Formula	Space group	Case	Theory	Remark	Result	experiment
rhombohedral ordered ZnS₀.₂Se₀.₈	R3m	(0001) in-plane biaxial strain of +0.5%	PBEsol	-	calculated energy band gap 1.3 eV	ZnS0.2Se0.8 (P63mc): band gap = 2.84 eV (nanostructure, UV-vis absorption edge)
rhombohedral Sn₂Rb₂O₃	R3̄m	-	r²SCAN	-	calculated energy band gap 1.4 eV	-
trigonal ordered WS₁.₅Se₀.₅	P3m1	-	GW (G0W0@LDA)	doubtful	calculated min. direct gap 1.882 eV	-
trigonal ZnCaO₂	P3m1	(112̄0) in-plane biaxial strain of -1.5%	LDA	-	static k value 9	-